Calculated properties

We ran GGA-PBEsol on a neutral vacant F site (VF) in BaAlBO3F2 [P6_3/m] (48-atom cell) and found that its total spin magnetic moment of the cell is 1 μB and its highest spin moment of any atom is 0.043 μB.

When a (100) slab of titanium ruthenium cobalt silicide Ti2RuCoSi2 [Pmn2_1] (7.6 Å film) is calculated with r²SCAN, the work function Φ is 4.43 eV.

When a neutral vacant Ge site (VGe) (next to 4 Pt) in titanium platinum nickel germanide Ti4Pt3NiGe4 [Amm2] (24-atom cell, from the pure elements) is calculated with r2SCAN+rVV10, the formation energy is 3.89 eV.

We ran r²SCAN on Zn substituting for Al in WFe4Al [F-43m] (1 in 4) and found that its density of states within about 0.4 eV of the Fermi energy is 0.601 states/eV per atom, its spin polarization near the Fermi level is 20.02 %, its total spin magnetic moment of the cell is 33.05 μB and its highest spin moment of any atom is 2.390 μB.

When TaW3S7Te [P1] is calculated with r2SCAN+rVV10 (remark: doubtful), the density of states within about 0.4 eV of the Fermi energy is 0.257 states/eV per atom.

When a (11-20) slab of manganese rhodium antimonide Mn2Rh3Sb [P-3m1] (8.7 Å film) is calculated with GGA-PBEsol, the density of states within about 0.2 eV of the Fermi energy is 0.696 states/eV per atom, the spin polarization near the Fermi level is 27.95 % and the highest spin moment of any atom is 3.992 μB.

When ordered In0.5Ga0.5Se [C2/m] is calculated with SCAN+rVV10, the electron band mass is 0.13 m₀.

When the CuAlSTe (010) surface [Cc] (7.9 Å film) is calculated with GGA-PBEsol, the E_vac − E_CBM is 4.10 eV.

We ran SevenNet-0 (machine-learned potential) on the scandium nickel germanide Sc2Ni6Ge [C2/m] and found that its average volume per atom is 13.6 Å3/atom.

We ran r²SCAN on a (010) film of MgIn3Sn2 (about 14 Å thick (on the ordered crystal's own axes), with Ge for the outermost Sn) (remark: doubtful) and found that its density of states within about 0.2 eV of the Fermi energy is 0.425 states/eV per atom.

When CaYAuSeTe2 [Cmcm] is calculated with r²SCAN, the length of lattice vector a is 4.262 Å, the b-axis lattice constant is 14.35 Å and the c-axis length is 10.74 Å.

When a Co-on-Pt substitution (CoPt) in Ru-Pt-Al compound RuPt2Al4 [R-3m] (1 in 8) is calculated with r²SCAN, the density of states within about 0.4 eV of the Fermi energy is 0.361 states/eV per atom.

When a (110) slab of potassium manganese mercury chloride K2MnHgCl6 [P-1] (7.2 Å film) is calculated with GAM (remark: not the ground state), the net spin moment is 0.50 μB/atom.

We ran r²SCAN on a neutral vacant O site (VO) (site 1 of 2) in FeSb2O6 [P4_2/mnm] (36-atom cell, from the pure elements) and found that its formation energy is 3.38 eV.

We ran SOGGA on a Ga-on-B substitution (GaB) in yttrium rhodium boride YRh3B2 [P6/mmm] (1 in 12) and found that its density of states within about 0.4 eV of the Fermi energy is 0.384 states/eV per atom.

We ran rev-vdW-DF2 on a two-dimensional crystal of TaSeTe [P3m1] (1 layer) and found that its density of states within about 0.2 eV of the Fermi energy is 0.721 states/eV per atom.

We ran TM on a neutral P self-interstitial (P_{i}) in ordered In0.875Ga0.125P0.5As0.5 [R3m] (48-atom cell, from the pure elements) (remark: doubtful: it includes the strain energy of another functional's geometry) and found that its formation energy is 2.18 eV.

We ran HSE06+D3(BJ) on NbAsSe5 [P2_1/m] and found that its calculated energy band gap is 0.00 eV.

We ran r2SCAN+rVV10 on a Sr-on-Lu substitution (SrLu) in M'-LuTaO4 [P2/c] (1 in 4) and found that its total spin magnetic moment of the cell is 1 μB and its highest spin moment of any atom is 0.093 μB.

We ran DFT-LDA on Bi2STeI2 [Pm] and found that its harmonic mean of the directional hole effective masses is 1.791 m₀.

When BaSrScBiO6 [R3] is calculated with HSE, the calculated energy band gap is 3.54 eV.

We ran r²SCAN on TiSi4TaC6 [P3m1] and found that its density of states within about 0.4 eV of the Fermi energy is 0.168 states/eV per atom.

When a W-on-Ta substitution (WTa) in barium aluminum tantalum oxide Ba2AlTaO6 [Fm-3m] (1 in 4) is calculated with GGA-PBEsol (remark: doubtful: differences from other cells or methods may come from unequal k-meshes, smearings or other settings), the highest spin moment of any atom is 0.452 μB.

We ran HSE on SrMg5Te5Se [Cm] and found that its average bond length from Te to its 6 closest atoms is 3.023 Å and its average bond length from Se to its 6 closest atoms is 2.888 Å.

We ran TASK on a (110) slab of strontium tin oxide Sr2SnO4 [Cmce] (13.0 Å film) and found that its calculated energy band gap is 4.06 eV. When bulk Sr2SnO4 (Cmce) is measured, the optical gap is 4.6 eV (roughly, at an unstated temperature, by optical absorption).

When a (100) slab of Ba-Au-Sn compound BaAu2Sn2 [P4/nmm] (7.1 Å film) is calculated with vdW-DF3-opt2 (remark: doubtful: it includes the strain energy of another functional's geometry), the γ_surf is 0.79 J/m^2.

We ran HSE on a (001) slab of Mg-Co compound Mg4Co [C2/c] (15.6 Å film) (remark: doubtful: it includes the strain energy of another functional's geometry) and found that its γ_surf is 0.87 J/m^2.

We ran GGA-PBEsol on the Sc-Ag-Cu-Ga compound Sc4AgCu2Ga [R-3m] and found that its second-order elastic constant C33 is 169.4 GPa, its second-order elastic constant C44 is 35.76 GPa, its ν (Hill average) is 0.314, its aggregate compressional wave velocity VP is 5.095 km s⁻¹, its transverse acoustic velocity vT in polycrystalline form is 2.652 km s⁻¹ and its θD^el is 338.9 K.

When a neutral O vacancy (site 2 of 2) in Zr2O [P-31m] (27-atom cell) is calculated with r²SCAN (remark: doubtful: the average over energy may be far from the value at the Fermi level itself, and can even change the other way), the density of states within about 0.4 eV of the Fermi energy is 0.470 states/eV per atom.

We ran MACE-MPA-0 (machine-learned potential) on a Mg-on-In substitution (MgIn) (site 1 of 3) in indium telluride In7Te10 [R32] (1 in 14) and found that its ΔE_sub is -0.49 eV.

We ran r²SCAN on the (001) surface of TaNb2W8 [C2/m] (6.9 Å film) and found that its density of states within about 0.2 eV of the Fermi energy is 0.829 states/eV per atom.

When a neutral vacant Pd site (VPd) in palladium gold oxide PdAuO2 [P6_3/mmc] (32-atom cell) is calculated with GGA-PBEsol, the density of states within about 0.4 eV of the Fermi energy is 0.478 states/eV per atom.